Calculated properties

Calculations on LaPO<sub>4</sub> in I4<sub>1</sub>/a with r2SCAN yield a volume of 12.4 A^3/atom. In experiments on LaPO4 (P21/c), the volume is 12.66 Å³/atom (diffraction).
With HSE06, we obtain for CsCu<sub>3</sub>S<sub>2</sub> (cesium copper sulfide) in P-3m1 a total magnetic moment per atom of 0.00 Bohr magnetons per atom.
Calculations on intermetallic LiInSn<sub>2</sub> in P4<sub>2</sub>/ncm with r2SCAN yield a ρ of 5.25 g/cm3, a signed distance to the hull of all other phases (positive above) of 100 meV per atom, a cohesive energy of the solid of 2.75 eV per atom and a D(E<sub>F</sub>) of 0.13 per eV per atom.
Calculations on MgMnO(PO4) in C2/c with r2SCAN yield a heat of formation of -2.53 eV per atom.
With r2SCAN, we obtain for RbMnO2 in P-4 a ρ of 4.31 g/cm3, a signed distance to the hull of all other phases (positive above) of 118 meV per atom, a cohesive energy of the solid of 4.26 eV per atom and a D(E<sub>F</sub>) of 0.21 per eV per atom.
With r²SCAN+rVV10, we obtain for orthorhombic BiAl4Se5 in Pmm2, No. 25 a first-step mass loss due to Se release of 55.5 %.
With r²SCAN+rVV10, we obtain for U<sub>2</sub>Ir<sub>5</sub>PdB<sub>2</sub> (uranium iridium palladium boride) in P4/mmm a maximum local magnetic moment of 2.31 μB, a saturation magnetisation μ_0M_s of 0.33 T, a spin polarization ratio at the Fermi energy (absolute value) of 60 % and a ferromagnetic stabilization energy relative to the lowest competing magnetic order of 16 meV per magnetic atom.
With r2SCAN, we obtain for ThZrCl<sub>8</sub> (thorium zirconium chloride) in I-4 an ε<sub>elec</sub> from r2SCAN of 4.05.
With HSEsol, we obtain for MgCaP<sub>2</sub>Se<sub>6</sub> in P-31c a calculated energy band gap of 3.05 eV.
With r²SCAN+U with independent particles and HSE06's gap, at long wavelengths, we obtain for KFeMo<sub>2</sub>O<sub>8</sub> (potassium iron molybdenum oxide) in P-3m1 (gap: HSE06, wavelength: 589, thickness: 500) a zero-frequency IPA refractive index n(0) of 1.93 and an independent-particle birefringence Δn in the long-wavelength limit of 0.019.
Calculations on purple plague (AuAl2) in Fm-3m with r2SCAN yield a K<sub>0</sub> of 119 GPa.
Calculations on LiInH4 in I41/a with r2SCAN yield a calculated direct band gap of 3.43 eV.
With r2SCAN, we obtain for CmHfTa<sub>3</sub>C<sub>5</sub> in P6<sub>3</sub>mc a K<sub>0</sub> of 261 GPa.
With r²SCAN+U, we obtain for V2O5 in C2/m a volume of 13.5 A^3/atom. As measured, V2O5 (Pmmn) has a volume of 12.80 Å³/atom (292 K, diffraction).
Calculations on Cu<sub>4</sub>NiO<sub>5</sub> (copper nickel oxide) in C2 with r2SCAN yield a ρ of 6.61 g/cm3, a signed distance to the hull of all other phases (positive above) of 48 meV per atom and a cohesive energy of the solid of 4.25 eV per atom.
Calculations on intermetallic Co<sub>2</sub>VGa in Fm-3m with r2SCAN yield a volume of 11.7 A^3/atom. In experiments on it, the volume is 12.08 Å³/atom (diffraction).
With PBE, we obtain for Sr<sub>2</sub>MnRu<sub>3</sub>Ge<sub>4</sub> (strontium manganese ruthenium germanide) in C2 a volume of 20.7 A^3/atom.
With HSE06, we obtain for Ta<sub>3</sub>PoI<sub>5</sub> in P-1 a calculated energy band gap of 1.05 eV.
With r2SCAN, we obtain for Ra<sub>3</sub>CeNiO<sub>6</sub> (radium cerium nickel oxide) in R-3c a maximum local magnetic moment of 1.60 μB, a saturation magnetisation μ_0M_s of 0.00 T and a ferromagnetic stabilization energy relative to the lowest competing magnetic order of -1 meV per magnetic atom.
With r2SCAN, we obtain for pyrochlore TaTlO<sub>3</sub> a ρ of 9.50 g/cm3 and a cohesive energy of the solid of 6.19 eV per atom.
Calculations on GdCs<sub>7</sub>O<sub>4</sub>S in R3 with PBE yield a maximum local magnetic moment of 6.74 μB, a saturation magnetisation μ_0M_s of 0.17 T and a ferromagnetic stabilization energy relative to the lowest competing magnetic order of 0.0 meV per magnetic atom.
Calculations on Li<sub>2</sub>MnO<sub>2</sub> (lithium manganese oxide) in Immm with PBE yield a total magnetic moment per atom of 0.00 Bohr magnetons per atom.
Calculations on NiMnTc<sub>2</sub>O<sub>6</sub> (nickel manganese technetium oxide) in R3 with r²SCAN+U yield a ρ of 6.17 g/cm3 and a signed distance to the hull of all other phases (positive above) of 19 meV per atom.
With r2SCAN, we obtain for Sr<sub>4</sub>Be<sub>3</sub>Si<sub>5</sub> (strontium beryllium silicide) in P-6m2 (ISPIN = 1) a ρ of 3.29 g/cm3, a cohesive energy of the solid of 3.90 eV per atom and a D(E<sub>F</sub>) of 0.275 per eV per atom. When SrBe0.75Si1.25 (alloy, AlB2 type, P6/mmm) is measured, the density is 3.27 g/cm³ (X-ray diffraction).
With r2SCAN, we obtain for LiEu<sub>2</sub>CuSb<sub>2</sub> (lithium europium copper antimonide) in P-3m1 a maximum local magnetic moment of 6.89 μB, a saturation magnetisation μ_0M_s of 1.07 T, a spin polarization ratio at the Fermi energy (absolute value) of 100 % and a ferromagnetic stabilization energy relative to the lowest competing magnetic order of 5 meV per magnetic atom.
With r²SCAN+U, we obtain for CoBrCl in I2<sub>1</sub>2<sub>1</sub>2<sub>1</sub> a total magnetic moment per atom of 0.00 Bohr magnetons per atom.
With DD-r²SCANH, we obtain for clinopyroxene-type VLiO<sub>3</sub> an energy by which the lowest direct gap exceeds the band gap with the DD-r2SCANH functional of 0.13 eV.
With HSE06, we obtain for scheelite-type LuAsO<sub>4</sub> a calculated direct band gap of 5.93 eV, a ρ of 7.72 g/cm3 and a signed distance to the hull of all other phases (positive above) of 20 meV per atom.
Calculations on YbCrAs in P4/nmm with r²SCAN linear response, Monte Carlo yield a Néel point calculated by the linear-response method of 1035 K.
With r2SCAN, we obtain for LiCa3Fe2N3 in Cccm a ρ of 3.33 g/cm3, a signed distance to the hull of all other phases (positive above) of 34 meV per atom and a cohesive energy of the solid of 4.23 eV per atom.
With r2SCAN, we obtain for CsCaCl3 in R-3c an ε<sub>elec</sub> from r2SCAN of 2.66.
With r²SCAN+rVV10, we obtain for Tl5O2I in P21/m a ρ of 9.23 g/cm3, a signed distance to the hull of all other phases (positive above) of 38 meV per atom and a cohesive energy of the solid of 3.02 eV per atom.